First-principles data

Calculations on the (010) surface of Zn4SSeTe2 (space group Cm) (6.3 Å film) with PBE yield a computed E$_{g}$ (direct) of 1.912 eV.

Calculations on the (100) surface of orthorhombic silica (SiO$_{2}$) (space group Pna2$_{1}$) (10.2 Å film) with HSE06 yield a computed E$_{g}$ (direct) of 3.992 eV. Experiment gives bulk SiO2 (P42/mnm) an optical gap of 8.75 eV (single crystal, 290 K, optical absorption threshold).

With HSEsol, we obtain for the (110) surface of B2 cesium hydride (8.2 Å film) a computed E$_{g}$ (direct) of 3.338 eV. Measurements on CsH (Fm-3m) find a band gap of 4.4 eV (at zero pressure).

Calculations on a sheet of WMoS4 (space group Cm) (1 layer) with HSE06 yield a computed E$_{g}$ (direct) of 2.385 eV. Experiment gives bulk Mo0.5W0.5S2 (alloy, 2H, P63/mmc) a smallest direct gap of 1.94 eV (80 K, reflectance spectroscopy).

Calculations on the (110) surface of orthorhombic germania (GeO$_{2}$) (space group C222$_{1}$) (13.2 Å film) with HSE06@PBE yield a computed E$_{g}$ (direct) of 2.390 eV. Measurements on bulk GeO2 (rutile, P42/mnm) find a band gap of 4.68 eV.

With PBEsol, we obtain for the (001) surface of TiO2-II (space group Pbcn) (7.3 Å film) a computed E$_{g}$ (direct) of 2.151 eV. In the lab, bulk TiO2 (anatase, I41/amd) shows a smallest direct gap of 3.98 eV (experiment quoted from earlier work).

Calculations on an isolated sheet of Ge$_{3}$H with PBE (remark: doubtful: the gap is so narrow that the bands may be crossed or inverted) yield a computed E$_{g}$ (direct) of 0.104 eV.

With PBE, we obtain for the (0001) surface of geikielite (MgTiO3) (space group R-3) (18.5 Å film) a computed E$_{g}$ (direct) of 3.606 eV. Measurements on bulk MgTiO3 (R-3) find a band gap of 3.7 eV (298 K).

With HSE06@PBE, we obtain for the (11-20) surface of rhombohedral gallium(III) oxide (Ga$_{2}$O$_{3}$) (space group R-3) (7.6 Å film) a computed E$_{g}$ (direct) of 3.633 eV. In experiments on bulk Ga2O3 (β, C2/m), the smallest direct gap is 4.9 eV (ARPES).

Calculations on the (11-20) surface of Cs2PtCl3I3 (space group R3m) (8.0 Å film) with PBEsol yield a computed E$_{g}$ (direct) of 1.299 eV.

Calculations on the (11-20) surface of rhombohedral sodium yttrium sulfide (NaYS$_{2}$) (space group R-3m) (8.0 Å film) with PBE yield a computed E$_{g}$ (direct) of 2.485 eV.

With LDA, we obtain for the (010) surface of Sb4Se3Te3 (space group C2/m) (8.3 Å film) a computed E$_{g}$ (direct) of 0.852 eV.

With PW91, we obtain for cubic zinc disulfide (ZnS$_{2}$) (space group Pa-3) a computed E$_{g}$ (direct) of 1.745 eV.

With LDA, we obtain for monoclinic SiGeO$_{4}$ (space group P2$_{1}$) a computed E$_{g}$ (direct) of 4.289 eV.

Calculations on an isolated sheet of trigonal Mg$_{4}$H$_{2}$O$_{5}$ (space group P-3m1) (2 layers) with HSE06@PBE yield a computed E$_{g}$ (direct) of 4.169 eV.

With PBE0@PBE, we obtain for a (10-10)-cut slab of KSnAs (about 7 Å thick, with Sb for the outermost As) a computed E$_{g}$ (direct) of 1.610 eV.

Calculations on the (001) surface of pyrite-type tin dioxide (5.1 Å film) with PBE+D3 yield a computed E$_{g}$ (direct) of 0.912 eV. Experimentally, bulk SnO2 (tetragonal, P42/mnm) has a band gap of 3.6 eV.

Calculations on the (001) surface of monoclinic Al$_{2}$Ge$_{2}$O$_{7}$ (space group C2/c) (13.7 Å film) with r²SCAN+rVV10 yield a computed E$_{g}$ (direct) of 4.027 eV.

Calculations on the (11-20) surface of trigonal Ga$_{2}$NAs (space group P3m1) (7.1 Å film) with r²SCAN yield a computed E$_{g}$ (direct) of 0.877 eV.

Calculations on a sheet of rhombohedral BiI3 (space group R-3) (3 layers) with HSE06@PBE yield a computed E$_{g}$ (direct) of 3.076 eV. Experiment gives bulk BiI3 (R-3) a smallest direct gap of 1.96 eV (single crystal, spectroscopic ellipsometry).

Calculations on trigonal InGaSe$_{2}$ (space group P3m1) with PBE0@PBE yield a computed E$_{g}$ (direct) of 1.668 eV.

Calculations on the (010) surface of monoclinic AlGaAs$_{2}$ (space group Cm) (11.9 Å film) with r²SCAN yield a computed E$_{g}$ (direct) of 1.892 eV.

With RPBE, we obtain for an isolated sheet of 2H-lead(II) iodide (space group P-3m1) (2 layers) a computed E$_{g}$ (direct) of 2.629 eV. When bulk PbI2 (hexagonal, P-3m1) is measured, the band gap is 2.57 eV.

Calculations on rhombohedral SnHfO$_{3}$ (space group R-3) with HSE06@PBE yield a computed E$_{g}$ (direct) of 4.202 eV.